monoclinic AuCuRb2S2 (space group C2/m, #12) was studied in r²SCAN+rVV10, where its electric field gradient (EFG) V_zz at gold nuclei equals -50.0 ×10²¹ V/m², its Au quadrupolar asymmetry parameter η_Q equals 0.32, its magnitude of e²qQ/h at the Au site equals 661 MHz and its frequency of the uppermost Au NQR line equals 336 MHz. Within hybrid DFT (HSE06), Br replacing S in orthorhombic FeS2 is found to have a charge-state transition level (+/0) referenced to the VBM of 1.24 eV, a donor ionization energy (+/0) of 1.00 eV, an acceptor ionization energy (0/−) of 2.04 eV and a charge-state transition level (0/−) under the CBM of 0.20 eV. Within G0W0@HSE06, karrooite (MgO5Ti2) (space group Cmcm, #63) (r²SCAN-relaxed geometry) is found to have a calculated lowest direct bandgap of 5.23 eV. Experimentally, it has a band gap of 3.4 eV (pseudobrookite). tetragonal Br2EuH2Sr (space group P4mm, #99) was studied in r²SCAN+SOC, where its MAE per unit volume equals 0.51 MJ/m³, its magnetic anisotropy ΔE equals 0.41 meV per magnetic atom, its μ₀H_a equals 2.0 T, its hardness parameter κ equals 1.26 and its upper limit of the energy product equals 81 kJ/m³. Within r²SCAN+U, cubic Ba4MnO12Sb3 (space group Im-3m, #229) (300 K) is found to have a median mean free path (MFP) of heat-conducting phonons of 25 nm, a median phonon group velocity (heat-carrying modes) of 2.9 km/s and a median τ_ph (heat carriers) of 7.5 ps. Within hybrid DFT (HSE06), rhombohedral O12P3Te2 (space group R-3, #148) is found to have a calculated energy band gap of 1.32 eV. monoclinic AgF6MgNa2 (space group P21/c, #14) was studied in DFT (r2SCAN), where its Néel point equals 0.95 K and its T_ord (mean field) equals 4.5 K. Sr4GeSb (space group C2/c) was studied in DFT (r2SCAN), where its electric field gradient (EFG) V_zz at germanium nuclei equals 12.8 ×10²¹ V/m², its Ge quadrupolar asymmetry parameter η_Q equals 0.31, its magnitude of e²qQ/h at the Ge site equals 60.6 MHz, its frequency of the uppermost Ge NQR line equals 10.0 MHz, its electric field gradient (EFG) V_zz at antimony nuclei equals 6.65 ×10²¹ V/m² and its Sb quadrupolar asymmetry parameter η_Q equals 0.88. Within DFT (r2SCAN), the 197Au Mössbauer spectrum of Ti6AuSb (space group Pm-3) is found to have a quadrupolar splitting for Au of -0.05 mm/s, an electric field gradient (EFG) V_zz at gold nuclei of -0.45 ×10²¹ V/m² and an Au quadrupolar asymmetry parameter η_Q of 0.00. rhombohedral Ba4LaMn3O12 (space group R-3m, #166) was studied in DFT (r2SCAN), where its T_C equals 58 K, its T_ord (mean field) equals 80 K, its T_CW equals 79 K, its magnon energy bandwidth equals 26 meV, its stiffness constant D in the magnon dispersion E = Dq² equals 67 meV Å² and its exchange stiffness parameter equals 0.74 pJ/m. Ni2IrPt (space group R-3m) was studied in r²SCAN+SOC, where its m_L(Ni) with spins along the c direction equals 0.044 μB, its orbital moment μ_L of Ni for spins parallel to the a axis equals 0.014 μB and its orbital moment μ_L of Pt for spins parallel to the a axis equals 0.053 μB. Within r²SCAN+rVV10 shifted to the HSE06 gap, hexagonal As2Ba3Sb4Sr3 (space group P-62m, #189) is found to have a refractive index at 589 nm of 3.16. Within HSE06+SOC, orthorhombic AsRuSb (space group Pmn21, #31) is found to have an undoped electrical conductivity over relaxation time at 300 K of 1.8e-06 ×10¹⁸ per Ω m s, an undoped electrical conductivity over relaxation time at 600 K of 0.0073 ×10¹⁸ per Ω m s and an undoped electrical conductivity over relaxation time at 900 K of 0.16 ×10¹⁸ per Ω m s. hexagonal Ge3Ti5 (space group P63/mcm, #193) was studied in r²SCANh, where its formation energy equals -0.76 eV per atom. As measured, it has a formation enthalpy of -558.4 kJ/mol (powder, 298 K, Knudsen effusion mass spectrometry). monoclinic CoF6KNi (space group C2, #5) was studied in r²SCAN+U, where its average Bader volume of K equals 20.4 Å^3, its average Bader volume of Ni equals 8.9 Å^3, its average Bader volume of Co equals 7.3 Å^3 and its average Bader volume of F equals 15.4 Å^3. Mo6PbS8 Chevrel phase was studied in DFT (r2SCAN), where its net magnetic moment μ equals 0.00 Bohr magnetons per atom. Within r²SCAN+SOC, rhombohedral GaGeMn2Ru4 (space group R-3m, #166) is found to have a MAE per unit volume of 0.88 MJ/m³ and a magnetic anisotropy ΔE of 0.29 meV per magnetic atom. Within r²SCAN+rVV10, tetragonal tribarium silicate (112)/post-perovskite CaPtO3(110) is found to have a separation work of 0.95 J m⁻². Within DD-RSH-CAM, a vacancy on the S sublattice in rhombohedral Pt2RbS3 (space group R-3m, #166) is found to have a charge-state transition level (2+/+) referenced to the VBM of 0.23 eV. monoclinic AgS4Se2Ta2 (space group C2/m, #12) was studied in r²SCAN+rVV10, where its net magnetic moment μ equals 0.00 Bohr magnetons per atom. rhombohedral Al3Sc2V (space group R-3m, #166) was studied in DFT (r2SCAN), where its site-averaged V spin moment (incl. induced contributions) equals 3.34 μB. Nb replacing Mo in 2H-MoS2 was studied in r²SCAN+rVV10 with HSE06 band edges, where its charge-state transition level (0/−) under the CBM equals 1.39 eV. CsRb2CdF6 (space group P-1) was studied in DFT (r2SCAN), where its stiffness constant D in the magnon dispersion E = Dq² equals 506 meV Å² and its exchange stiffness parameter equals 0.95 pJ/m. monoclinic AsCu3O6 (space group C2/c, #15) was studied in DFT (r2SCAN), where its number of electrons in occupied 3d states per Cu atom equals 9.1, its occupied Cu 3d band center relative to the valence band maximum equals -2.70 eV, its number of electrons in occupied 4s states per As atom equals 0.6, its occupied As 4s band center relative to the valence band maximum equals -10.23 eV, its number of electrons in occupied 4p states per As atom equals 1.1 and its occupied As 4p band center relative to the valence band maximum equals -6.51 eV. A vacancy on the P sublattice in hexagonal CaIn2P2 (space group P63/mmc, #194) was studied in DD-RSH-CAM, where its charge-state transition level (+/0) referenced to the VBM equals 0.27 eV, its donor ionization energy (+/0) equals 0.90 eV, its acceptor ionization energy (0/−) equals 0.44 eV, its charge-state transition level (0/−) under the CBM equals 0.74 eV, its charge-state transition level (−/2−) referenced to the VBM equals 0.98 eV and its charge-state transition level (−/2−) under the CBM equals 0.20 eV. Within DFT (r2SCAN), orthorhombic AlBIr2La (space group Cmcm, #63) is found to have a magnitude of e²qQ/h at the Ir site of 293 MHz and a frequency of the uppermost Ir NQR line of 147 MHz. monoclinic As3GeInZn (space group Cm, #8) was studied in HSE06+SOC, where its intrinsic Seebeck coefficient at 300 K with DOS scattering equals -417 uV/K, its intrinsic Seebeck coefficient at 600 K with DOS scattering equals -208 uV/K and its intrinsic Seebeck coefficient at 900 K with DOS scattering equals -143 uV/K. Within r²SCAN+U+rVV10, monoclinic BaCl4HgMn (space group P21/m, #11) is found to have an electric field gradient (EFG) V_zz at mercury nuclei of -3.01 ×10²¹ V/m² and a Hg quadrupolar asymmetry parameter η_Q of 0.72. Within r²SCAN+U, rhombohedral Fe2O4Si (space group R-3, #148) (300 K) is found to have a cubic-to-harmonic force ratio in percent at classical thermal displacements of 15, a 100 × τ_4ph⁻¹/τ_total⁻¹ for heat-carrying modes of 4 and a coherence contribution to lattice thermal conductivity in percent of 6. Within r²SCAN+rVV10 with HSE06 band edges, trigonal Co2AlSi2(01-11) on rhombohedral GST124(0001) (remark: this method failed a lab check: a barrier's change between two metals on one substrate) is found to have a Schottky barrier Φ_n of 0.06 eV and a Schottky barrier Φ_p of 0.07 eV. Within DFT (r2SCAN), CuIr2O6 (space group P321) is found to have a size of the spin moment per iridium atom with spin-orbit interaction included of 0.25 μB. orthorhombic lanthanum yttrium oxide (100)/tetragonal PZT 50/50 (100) [perovskite (110)] was studied in r²SCAN+rVV10, where its separation work equals 2.37 J m⁻² and its dipole potential step across the interface equals 0.41 eV.